Computed values

r2SCAN meta-GGA run on Ti2Co2Ni2GaAl in P-4m2, neutral Al vacancy, 32-atom cell finished: mean outward shift of the defect site's first shell of neighbours = -0.014 Å, largest shift of a host atom = 0.037 Å
DSH run on bismuth niobate in No. 2, antimony at the bismuth position (6-fold site), 1 in 4 finished: computed widest gap near the Fermi level = 4.378 eV, computed gap between filled and empty levels = 4.378 eV; vs experimental value: undoped BiNbO4 (P-1): band gap = 3.36 eV (powder, diffuse reflectance)
r2SCAN meta-GGA run on Ti2NiB2 in No. 127, palladium at the nickel position, 1 in 8 finished: substitution energy = 0.23 eV
HISS run on Sr2Pd4Zn3Al in No. 115 finished: density of states within about 0.4 eV of the Fermi level = 0.290 states/eV per atom
DSH run on Rb2CuTaSe4 in No. 2, cadmium at the copper position, 1 in 4 finished: computed widest gap near the Fermi level = 2.268 eV, computed gap between filled and empty levels = 1.092 eV, net spin moment of the cell = 1 μB, largest spin moment on one atom = 0.491 μB
rVV10 run on BiSbSe3 in No. 31, free-standing 2D crystal, 2 layers finished: electron affinity = 4.71 eV
r2SCAN meta-GGA run on Hf3Zr2C2N3 in No. 8 finished: lattice constant a = 5.637 Å, lattice constant b = 3.254 Å, lattice constant c = 13.40 Å
r2SCAN meta-GGA run on Nb2CP in No. 194, neutral vacancy on the niobium sublattice, 32-atom cell finished: mean outward shift of the defect site's first shell of neighbours = -0.009 Å, largest shift of a host atom = 0.087 Å
TASK run on copper cadmium tin sulfide in No. 42 finished: hole mass (harmonic mean over directions) = 0.417 m_e
DFT-LDA run on TiV2N in No. 129, neutral vanadium-on-titanium antisite defect, 32-atom cell finished: density of states within about 0.4 eV of the Fermi level = 0.831 states/eV per atom
MGGAC run on NbCoAl in No. 38 finished: density of states within about 0.4 eV of the Fermi level = 0.860 states/eV per atom
DFT (PBEsol) run on Ta5NbC6 in No. 164, hafnium at the niobium position, 1 in 4 finished: density of states within about 0.4 eV of the Fermi level = 0.301 states/eV per atom
HSE06 hybrid DFT run on CaAuSb, (10-10) slab, about 8 Å thick (remark: doubtful: this k-mesh is coarse for a metal) finished: electron affinity = 3.91 eV
r2SCAN meta-GGA run on CoZnSn in No. 40, (100) surface, 10.3 Å film finished: mean distance to the nearest neighbour = 2.460 Å, distance between the film's outermost nuclei = 8.704 Å, shortest distance between two atoms = 2.421 Å
r2SCAN+rVV10 run on NiCuF6 in No. 148, (11-20) surface, 9.7 Å film (remark: doubtful: the run may have ended in a false, metastable or unconverged electronic or spin state) finished: electron affinity = 8.98 eV
DFT-LDA run on Au3Al2 in No. 62, (100) surface, 11.9 Å film finished: density of states within about 0.2 eV of the Fermi level = 0.346 states/eV per atom
MVS run on CaCrP2O7 in P-1 (remark: not the ground state) finished: largest spin moment on one atom = 3.749 μB
r2SCAN meta-GGA run on Zr5Ti3Au2Ag2 in No. 44 finished: volume = 19.7 Å³ per atom
rVV10 run on HfZrNb2S8 in No. 12, neutral niobium-on-sulfur antisite defect (site 4 of 4), 24-atom cell, from the pure elements finished: formation energy = 3.20 eV
r2SCAN+SOC run on BaAuGe in P63/mmc, In substituting for Au, 1 in 8 finished: density of states within about 0.4 eV of the Fermi level = 0.635 states/eV per atom
DFT (PBEsol) run on RuZn2Si in No. 194, (10-10) surface, 6.9 Å film finished: surface energy = 2.03 J/m²
r2SCAN meta-GGA run on CaPd2GeSi in No. 129, neutral germanium-on-palladium antisite defect (4-fold site), 40-atom cell finished: density of states within about 0.4 eV of the Fermi level = 0.403 states/eV per atom
GW (G0W0 from r2SCAN) run on Sr2SbBr, (001) slab, about 10 Å thick ({100} on the underlying cubic axes), with Bi for the outermost Sb finished: computed smallest direct gap = 2.435 eV
r2SCAN meta-GGA run on MgHg2STe2 in No. 8, selenium at the tellurium position (next to 3 Hg and 1 Mg), 1 in 12 finished: lattice constant a = 14.70 Å, lattice constant b = 4.470 Å, lattice constant c = 6.231 Å, mean distance from the doped site to its 4 nearest neighbours = 2.682 Å, change in volume per atom = -1.113 %